Simulation summary

Compound  Symmetry  Case  Method  Remark  Result  measured
chalcopyrite copper indium sulfide  -  -  r²SCAN  doubtful: it includes the strain energy of another functional's geometry  E_f -0.65 eV atom⁻¹  formation enthalpy = -221.7 kJ/mol
ordered In₀.₂₅Ga₀.₇₅N  No. 156  neutral nitrogen vacancy defect (Vac_N) (site 2 of 4), 32-atom cell  GGA-PBE  -  computed max. energy gap near EF 1.016 eV; computed HOMO-LUMO gap 0.000 eV  In0.25Ga0.75N (alloy, P63mc): band gap = 2.55 eV (film, 105 nm, 295 K, optical transmission)
ordered CaTe₀.₅Se₀.₅  No. 123  -  GW (G0W0 from PBEsol)  -  computed band gap 2.92 eV  -
FePdNi₂  No. 139  (100) surface, 5.4 Å film  MACE-MPA-0 (machine-learned potential)  -  surface energy γ 2.01 J/m^2  -
ordered W₀.₅Mo₀.₅O₃  No. 103  -  DFT-LDA  doubtful: it includes the strain energy of another functional's geometry  E_f -2.38 eV atom⁻¹  -
ordered Na₂Se₀.₂₅S₀.₇₅  No. 221  -  HSE06@PBE  -  computed band gap 3.33 eV  -
CdZnO2  Pmc21  (010) surface, 18.2 Å film  GGA-PBE  -  mean nearest-neighbor separation 2.041 Å; vertical distance between the film's topmost and bottommost nuclei 16.02 Å; minimum distance between any two atoms 1.973 Å  -
Fe₃NiB₂  No. 42  (110) surface, 7.2 Å film  GGA-PBEsol  -  mean nearest-neighbor separation 2.029 Å; vertical distance between the film's topmost and bottommost nuclei 6.357 Å; minimum distance between any two atoms 1.905 Å  -
MoGeSi  No. 107  neutral antisite molybdenum on the germanium sublattice (Mo_Ge), 27-atom cell  AM05  -  density of states within about 0.4 eV of the Fermi energy 0.342 states/eV per atom  -
ordered Hf₀.₅Zr₀.₅O₂  -  2D sheet  optB88-vdW  -  electron effective mass m* 1.40 m0  -
ordered HfSn₀.₅Si₀.₅O₄  No. 71  -  SevenNet-0+D3(BJ) (machine-learned potential)  -  atomic volume 11.3 Å³/atom  -
CoNiB₂  No. 26  (010) surface, 7.8 Å film  GGA-PBE  -  surface energy γ 2.28 J/m^2  -